| Crystal | Space group | Case | Method | Remark | Result | experiment |
|---|---|---|---|---|---|---|
| Co3CuAl3 | R3m | +3% uniaxial strain along [0001] | r2SCAN meta-GGA | doubtful | volume per atom 13 Å^3/atom | - |
| Y4Hf3 | I4/mmm | +3% biaxial strain in the (001) plane, other dimensions held | PET-OMat-S (machine-learned potential) | - | total energy per atom referenced to zero strain 16.14 meV/atom; average of the two in-plane principal stresses (tension taken as positive) 2.974 GPa | - |
| Sc2ZnAl | P4/mmm | - | GAM | - | volume per atom 19 Å^3/atom | - |
| C2I4O2Pt2 | C2/c | -1.6% biaxial strain in the (010) plane | r2SCAN+D3(BJ) | doubtful | hole effective mass (harmonic mean over directions) 1.920 m_0 | - |
| MgIr2O6 | Cmmm | - | LAK | doubtful: it includes the strain energy of another functional's geometry | E − E(P42/mnm ordering) 23.63 meV/atom | - |
| MgFe2B2 | I4/mmm | - | r2SCAN meta-GGA | not the ground state | calculated band gap E_g 0.0 eV | - |
| La2Ni17 | R-3m | on the lattice of La2Fe17 | GGA-PBEsol | - | electronic density of states near the Fermi level (within about 0.4 eV) 1.484 states/eV per atom; spin polarisation near the Fermi level -45.74 %; largest atomic spin magnetic moment 0.495 μB | - |
| RhPd8 | I4/mmm | - | SCAN | - | electronic density of states near the Fermi level (within about 0.2 eV) 2.077 states/eV per atom | - |
| ordered InAs0.8Sb0.2 | R-3m | - | PET-OMAD-S (machine-learned potential) | - | volume per atom 24 Å^3/atom | - |
| ordered Pt3In0.5Al0.5 | P4/mmm | - | HSE06 hybrid DFT | - | electronic density of states near the Fermi level (within about 0.2 eV) 0.529 states/eV per atom | - |
| La2Pt3ZnSn4 | P-4m2 | +3% biaxial strain in the (001) plane, other dimensions held | GGA-PBEsol | doubtful | total energy per atom referenced to zero strain 25.31 meV/atom | - |
| Ni2Cu2Al3 | I4mm | +2.4% biaxial strain in the (001) plane | r2SCAN meta-GGA | - | calculated band gap E_g 0.0 eV | - |
| C12H16NiO2Se8 | P-1 | - | HISS | doubtful | hole effective mass (harmonic mean over directions) 1.625 m_0 | - |
| ZnWO4 | P2/c | +2% uniaxial strain along [001] | r2SCAN meta-GGA | - | total energy per atom referenced to zero strain 2.749 meV/atom; uniaxial stress (tension positive) 4.149 GPa | - |
| Hf4Pt2In5 | P2/m | - | GGA-PBEsol | - | volume per atom 21 Å^3/atom | - |
| WSe2 (tungsten diselenide) | P-6m2 | - | MS-PBEl | - | hole effective mass (harmonic mean over directions) 0.991 m_0 | WSe2 (monolayer, P63/mmc): hole mass = 0.45 m_e (monolayer, temperature dependence of Shubnikov-de Haas oscillation amplitude) |